Simulation summary

Calculations on HfCo7 (space group P-6m2) with MACE-MPA-0 (machine-learned potential) (remark: without LO-TO splitting) yield a highest Γ-point phonon frequency of 247 cm⁻¹. With GW (G0W0@PBE), we obtain for In2NbSbO8 (space group P2, no. 3) a theoretical minimum vertical band gap of 4.081 eV. With MACE-MPA-0 (machine-learned potential), we obtain for CoPdFe (space group Imm2, no. 44) a volume of 13.1 Å³ per atom. With HSE06, we obtain for silver copper sulfide (space group Cmcm, no. 63) (biaxially strained by -3% in the (001) plane) a theoretical energy band gap of 0.53 eV. When unstrained AgCuS (room-temperature orthorhombic (beta), Cmc21) is measured, the band gap is 0.9 eV (optical diffuse reflectance). Calculations on Pb3SnS4 (space group Pmn2_1, no. 31) with MACE-MPA-0 (machine-learned potential) yield a volume of 27.0 Å³ per atom. With GGA-PBEsol, we obtain for LaIr2AsSi (space group I4mm, no. 107) a density of states within about 0.2 eV of the Fermi energy of 0.369 states/eV per atom, a VRH shear modulus G of 94.27 GPa, a Young's modulus E in the Hill approximation of 236.3 GPa, a C11 of 296.5 GPa, a C12 of 117.4 GPa and a C13 of 98.23 GPa. Calculations on CuCd2Sn3O6 (space group P4mm, no. 99) with r²SCAN yield a theoretical energy band gap of 0.00 eV. Calculations on Au15AgSn4 (space group P4/mmm) (on the lattice of Pd15AgSn4) with HISS yield a density of states within about 0.4 eV of the Fermi energy of 0.246 states/eV per atom.